First-principles data

Crystal & Space group & System & Functional & Volume [Å³/atom] & experiment \\
\hline
In$_{4}$Br$_{7}$ & R$\bar{3}$m & - & PET-MAD-S 1.6 (machine-learned potential) & 36 & volume = 35.09 Å³/atom (diffraction) \\
Ti$_{3}$C$_{2}$ MXene & P6$_{3}$/mmc & at 8 GPa & PET-OMat-S (machine-learned potential) & 12 & - \\
ZrLiSiAs & P4/nmm & - & SevenNet-l3i5 (machine-learned potential) & 17 & - \\
K$_{2}$TaNbO$_{6}$ & P4/mmm & at 15 GPa & MACE-MPA-0 (machine-learned potential) & 12 & - \\
LaLuAl$_{2}$O$_{6}$ & I$\bar{4}$2m & ε$_{biax}$ = +1.5% in the (001) plane & PET-OMat-S (machine-learned potential) & 11 & - \\
hessite (Ag$_{2}$Te) & - & ε$_{biax}$ = -3% in the (010) plane & DFT-r2SCAN & 23 & unstrained Ag2Te (P21/c): volume = 22.56 Å³/atom (297 K, diffraction) \\
SiC$_{7}$ & P$\bar{4}$3m & ε$_{biax}$ = +1.6% in the (001) plane & GFN1-xTB (tight binding) & 7 & - \\
GeMoO$_{5}$ & Pmn2$_{1}$ & +1.5% [010] uniaxial strain & DFT-PBEsol & 12 & - \\
FeCo$_{3}$Ni & Cm & - & PET-OMat-S (machine-learned potential) & 11 & - \\
ReTe$_{2}$ & R3m & - & rev-vdW-DF2 & 26 & - \\
Li2BaSrBr6 & P4/mmm & - & PET-MAD-S 1.6 (machine-learned potential) & 27 & - \\
K$_{2}$SeBr$_{6}$ & Fm$\bar{3}$m & +0.5% [110] uniaxial strain & PET-OMat-S (machine-learned potential) & 34 & unstrained K2SeBr6 (Fm-3m): volume = 30.91 Å³/atom (diffraction) \\
Rb$_{2}$AgInBr$_{6}$ & Fm$\bar{3}$m & ε$_{biax}$ = +1.2% in the (001) plane & PET-OMat-S (machine-learned potential) & 35 & - \\
Hf$_{4}$SnO$_{10}$ & C2/m & - & DFT-PBEsol & 11 & - \\
TlCr5O8 & Pmna & - & PBE+U & 12 & - \\
CuPt-type In$_{0.5}$Ga$_{0.5}$As & - & ε$_{biax}$ = +0.8% in the (0001) plane & PET-OMat-S (machine-learned potential) & 27 & - \\
Au$_{2}$InAs & Pmn2$_{1}$ & - & PET-OMat-S (machine-learned potential) & 21 & - \\
Pb$_{3}$ZrTi$_{2}$O$_{9}$ & P4mm & - & MACE-MPA-0 (machine-learned potential) & 15 & - \\
RbRu2Ge2 & Fddd & -2% biaxial strain in the (100) plane & PET-MAD-S 1.6 (machine-learned potential) & 21 & - \\
NbAsP & Cm & at 8 GPa & PET-MAD-S 1.6 (machine-learned potential) & 16 & - \\
wurtzite LiF & P6$_{3}$mc & ε$_{biax}$ = +1% in the (0001) plane & WC & 10 & unstrained LiF (Fm-3m): volume = 8.17 Å³/atom (diffraction) \\
BaCaTi$_{2}$O$_{6}$ & P4/mmm & at 8 GPa & DFT-r2SCAN & 12 & - \\
AlPAs$_{2}$ & P$\bar{3}$m1 & - & rVV10 & 23 & - \\
Li2SO4 & Cmcm & - & MACE-MPA-0 (machine-learned potential) & 10 & Li2SO4 (P21/c): volume = 11.70 Å³/atom (diffraction) \\